DFT results

| compound | symmetry | measured | functional | volume [Å³ per atom] |
|---|---|---|---|---|
| VMo3C4 | R3m, rhombohedral | - | DFT-r2SCAN | 10.0 |
| MgSb2O6 | P-31m, trigonal | MgSb2O6 (P42/mnm): volume = 10.97 Å³/atom (diffraction) | r2SCAN+rVV10 | 11.5 |
| NaF3 | R-3m | - | DFT-r2SCAN | 15.2 |
| WOBr3 | P42nm, tetragonal | - | DFT-r2SCAN | 27.1 |